Formula; Space group; Case; Theory; Remark; Result; lab value
NiCoMn; I4mm; -; GGA-PBEsol; doubtful; "crystallographic density D_x 9.426 g/cm³; avg. NN distance r_NN 2.381 angstrom; lattice parameter a 2.419 angstrom; unit-cell edge length c 10.39 angstrom; mean Mn–neighbor distance (12 nearest neighbors) 2.413 angstrom"; -
WSSe; P6̄m2; -; PBE+D3(BJ); -; "crystallographic density D_x 8.780 g/cm³; avg. NN distance r_NN 2.473 angstrom; lattice parameter a 3.214 angstrom; unit-cell edge length c 12.47 angstrom; mean W–neighbor distance (6 nearest neighbors) 2.473 angstrom"; -
SnNi₂Ag; Pmm2; -; GGA-PBEsol; -; "crystallographic density D_x 10.00 g/cm³; avg. NN distance r_NN 2.648 angstrom; lattice parameter a 4.346 angstrom; unit-cell edge length b 5.396 angstrom; unit-cell edge length c 4.871 angstrom; mean Ni–neighbor distance (12 nearest neighbors) 2.718 angstrom"; -
ordered Sn₀.₅Si₀.₂₅Ge₀.₂₅; P2/m; (1,1) superlattice; r2SCAN meta-GGA; -; "crystallographic density D_x 4.995 g/cm³; avg. NN distance r_NN 2.571 angstrom; lattice parameter a 7.412 angstrom; unit-cell edge length b 4.267 angstrom; unit-cell edge length c 7.527 angstrom; β angle of the conventional unit cell 109.2 °"; -
GaSc₂N₃; Immm; -; GGA-PBE; -; "crystallographic density D_x 5.085 g/cm³; avg. NN distance r_NN 2.190 angstrom; lattice parameter a 3.139 angstrom; unit-cell edge length b 4.508 angstrom; unit-cell edge length c 9.309 angstrom; mean Ga–neighbor distance (6 nearest neighbors) 2.205 angstrom"; -
Cd3ZnS2TeSe; Pm; 1 + 1 superlattice; GGA-PBE; -; "crystallographic density D_x 5.029 g/cm³; avg. NN distance r_NN 2.520 angstrom; lattice parameter a 7.410 angstrom; unit-cell edge length b 4.293 angstrom; unit-cell edge length c 7.427 angstrom; β angle of the conventional unit cell 109.8 °"; -
MgZnCd2O4; P4/mmm; 1 + 1 superlattice; GGA-PBEsol; -; "crystallographic density D_x 6.773 g/cm³; avg. NN distance r_NN 2.262 angstrom; lattice parameter a 4.529 angstrom; unit-cell edge length c 4.525 angstrom; mean Zn–neighbor distance (6 nearest neighbors) 2.264 angstrom; mean Mg–neighbor distance (6 nearest neighbors) 2.264 angstrom"; -
BaAuBi; P63/mmc; -; GGA-PBE; -; "crystallographic density D_x 8.864 g/cm³; avg. NN distance r_NN 3.156 angstrom; lattice parameter a 4.972 angstrom; unit-cell edge length c 9.508 angstrom; mean Au–neighbor distance (3 nearest neighbors) 2.871 angstrom"; a = 4.886, c = 9.241 Å (diffraction)
K2TeCl6; Fm-3m; -; DFT-LDA; -; "crystallographic density D_x 2.999 g/cm³; avg. NN distance r_NN 2.715 angstrom; lattice parameter a 9.750 angstrom; mean K–neighbor distance (12 nearest neighbors) 3.448 angstrom"; "a = 10.16 Å (K2PtCl6 type (J1_1)); K2TeCl6 (phase not stated): density 2.645 g/cm³"
NbTaScLaO₈; I4̄; (1,1) superlattice; GGA-PBEsol; -; "crystallographic density D_x 6.624 g/cm³; avg. NN distance r_NN 1.956 angstrom; lattice parameter a 5.187 angstrom; unit-cell edge length c 10.92 angstrom; mean Nb–neighbor distance (4 nearest neighbors) 1.878 angstrom; mean Ta–neighbor distance (4 nearest neighbors) 1.885 angstrom"; -
CrV; P4/mmm; (3,3) superlattice; GGA-PBEsol; -; "crystallographic density D_x 7.154 g/cm³; avg. NN distance r_NN 2.482 angstrom; lattice parameter a 2.870 angstrom; unit-cell edge length c 8.700 angstrom; mean V–neighbor distance (8 nearest neighbors) 2.520 angstrom; mean Cr–neighbor distance (8 nearest neighbors) 2.469 angstrom"; -
PdNi; P6̄m2; (1,1) superlattice; GGA-PBE; -; "crystallographic density D_x 10.23 g/cm³; avg. NN distance r_NN 2.630 angstrom; lattice parameter a 2.703 angstrom; unit-cell edge length c 4.235 angstrom; mean Ni–neighbor distance (12 nearest neighbors) 2.667 angstrom; mean Pd–neighbor distance (12 nearest neighbors) 2.667 angstrom"; -
PbHgCs₂F₆; P4/mmm; (2,2) superlattice; GGA-PBE; -; "crystallographic density D_x 5.940 g/cm³; avg. NN distance r_NN 2.549 angstrom; lattice parameter a 4.813 angstrom; unit-cell edge length c 19.01 angstrom; mean Pb–neighbor distance (6 nearest neighbors) 2.431 angstrom; mean Hg–neighbor distance (6 nearest neighbors) 2.364 angstrom"; -
Sc2PBi; R-3m; -; GGA-PBEsol; -; "crystallographic density D_x 6.298 g/cm³; avg. NN distance r_NN 2.710 angstrom; lattice parameter a 3.805 angstrom; unit-cell edge length c 20.81 angstrom; mean Sc–neighbor distance (6 nearest neighbors) 2.811 angstrom"; -
Ni2SbAs; P-6m2; -; GGA-PBEsol; -; "crystallographic density D_x 8.472 g/cm³; avg. NN distance r_NN 2.455 angstrom; lattice parameter a 3.762 angstrom; unit-cell edge length c 5.023 angstrom; mean Sb–neighbor distance (6 nearest neighbors) 2.537 angstrom"; -
Li₆O₂BrCl; P4/mmm; (2,2) superlattice; r2SCAN meta-GGA; -; "crystallographic density D_x 2.656 g/cm³; avg. NN distance r_NN 2.099 angstrom; lattice parameter a 3.893 angstrom; unit-cell edge length c 15.60 angstrom; mean Cl–neighbor distance (12 nearest neighbors) 2.732 angstrom; mean Br–neighbor distance (12 nearest neighbors) 2.776 angstrom"; -
Co₂Rh₂Ru₂TiTa; Pmmm; (1,1) superlattice; GGA-PBEsol; -; "crystallographic density D_x 11.91 g/cm³; avg. NN distance r_NN 2.626 angstrom; lattice parameter a 3.694 angstrom; unit-cell edge length b 3.780 angstrom; unit-cell edge length c 7.534 angstrom; mean Ta–neighbor distance (12 nearest neighbors) 2.661 angstrom"; -
TiSe₂; I4̄2d; -; GGA-PBEsol; -; "crystallographic density D_x 4.229 g/cm³; avg. NN distance r_NN 2.390 angstrom; lattice parameter a 5.582 angstrom; unit-cell edge length c 10.38 angstrom; mean Ti–neighbor distance (4 nearest neighbors) 2.390 angstrom"; TiSe2 (hexagonal, P-3m1): density 5.26 g/cm³
WTaCN; P3m1; -; GGA-PBE; -; "crystallographic density D_x 14.97 g/cm³; avg. NN distance r_NN 2.216 angstrom; lattice parameter a 2.929 angstrom; unit-cell edge length c 5.837 angstrom; mean W–neighbor distance (6 nearest neighbors) 2.218 angstrom"; -
Co4Mn2TiSb; P4/mmm; 1 + 1 superlattice; GGA-PBE; -; "crystallographic density D_x 8.201 g/cm³; avg. NN distance r_NN 2.552 angstrom; lattice parameter a 4.184 angstrom; unit-cell edge length c 5.958 angstrom; mean Ti–neighbor distance (8 nearest neighbors) 2.536 angstrom; mean Sb–neighbor distance (8 nearest neighbors) 2.601 angstrom"; -
ordered Al₀.₅Ga₀.₅P; P4̄m2; (3,3) superlattice; GGA-PBE; -; "crystallographic density D_x 3.152 g/cm³; avg. NN distance r_NN 2.384 angstrom; lattice parameter a 3.898 angstrom; unit-cell edge length c 16.50 angstrom; mean Ga–neighbor distance (4 nearest neighbors) 2.387 angstrom; mean Al–neighbor distance (4 nearest neighbors) 2.384 angstrom"; -
GeSe₂; P3̄m1; -; PBE+D3(BJ); -; "crystallographic density D_x 5.735 g/cm³; avg. NN distance r_NN 2.572 angstrom; lattice parameter a 3.600 angstrom; unit-cell edge length c 5.947 angstrom; mean Ge–neighbor distance (6 nearest neighbors) 2.572 angstrom"; GeSe2 (layered, α-GeS2 type, P21/c): density 4.39 g/cm³
Zr₂N; P4₂/mnm; -; GGA-PBEsol; -; "crystallographic density D_x 6.917 g/cm³; avg. NN distance r_NN 2.249 angstrom; lattice parameter a 5.367 angstrom; unit-cell edge length c 3.274 angstrom; mean Zr–neighbor distance (3 nearest neighbors) 2.251 angstrom"; -
FeSeS; P2₁2₁2; (2,2) superlattice; GGA-PBEsol; -; "crystallographic density D_x 6.366 g/cm³; avg. NN distance r_NN 2.236 angstrom; lattice parameter a 4.565 angstrom; unit-cell edge length b 5.531 angstrom; unit-cell edge length c 6.895 angstrom; mean S–neighbor distance (4 nearest neighbors) 2.279 angstrom"; -
In₂CuNaI₈; P3m1; (2,2) superlattice; PBE+D3(BJ); -; "crystallographic density D_x 5.552 g/cm³; avg. NN distance r_NN 3.016 angstrom; lattice parameter a 4.176 angstrom; unit-cell edge length c 52.74 angstrom; mean Na–neighbor distance (6 nearest neighbors) 3.122 angstrom; mean Cu–neighbor distance (6 nearest neighbors) 2.834 angstrom"; -
SiC₃; P4̄m2; -; GGA-PBE; -; "crystallographic density D_x 3.296 g/cm³; avg. NN distance r_NN 1.697 angstrom; lattice parameter a 2.803 angstrom; unit-cell edge length c 4.112 angstrom; mean Si–neighbor distance (4 nearest neighbors) 1.835 angstrom"; -
Nb₂LiNaO₆; R3; (1,1) superlattice; GGA-PBE; -; "crystallographic density D_x 4.409 g/cm³; avg. NN distance r_NN 1.958 angstrom; lattice parameter a 5.389 angstrom; unit-cell edge length c 14.00 angstrom; mean Li–neighbor distance (6 nearest neighbors) 2.227 angstrom; mean Na–neighbor distance (6 nearest neighbors) 2.419 angstrom"; -
GaAlNAs; P3m1; -; GGA-PBE; -; "crystallographic density D_x 4.646 g/cm³; avg. NN distance r_NN 2.108 angstrom; lattice parameter a 3.558 angstrom; unit-cell edge length c 6.052 angstrom; mean Al–neighbor distance (3 nearest neighbors) 2.096 angstrom"; -
InGaSbBi; R3m; 1 + 1 superlattice; GGA-PBEsol; -; "crystallographic density D_x 6.450 g/cm³; avg. NN distance r_NN 2.754 angstrom; lattice parameter a 4.528 angstrom; unit-cell edge length c 22.41 angstrom; mean In–neighbor distance (4 nearest neighbors) 2.843 angstrom; mean Ga–neighbor distance (4 nearest neighbors) 2.730 angstrom"; -
Sn₂Pb₂S₂TeSe; Pm; (1,1) superlattice; GGA-PBEsol; -; "crystallographic density D_x 7.052 g/cm³; avg. NN distance r_NN 2.903 angstrom; lattice parameter a 7.353 angstrom; unit-cell edge length b 4.253 angstrom; unit-cell edge length c 7.370 angstrom; β angle of the conventional unit cell 109.5 °"; -
AlInGaP3; Pc; 2 + 2 superlattice; GGA-PBEsol; -; "crystallographic density D_x 3.853 g/cm³; avg. NN distance r_NN 2.383 angstrom; lattice parameter a 9.696 angstrom; unit-cell edge length b 7.912 angstrom; unit-cell edge length c 6.841 angstrom; β angle of the conventional unit cell 90.04 °"; -
ordered PbSe₀.₅Te₀.₅; R3̄m; -; GGA-PBEsol; -; "crystallographic density D_x 8.365 g/cm³; avg. NN distance r_NN 3.102 angstrom; lattice parameter a 4.434 angstrom; unit-cell edge length c 21.72 angstrom; mean Pb–neighbor distance (6 nearest neighbors) 3.137 angstrom"; -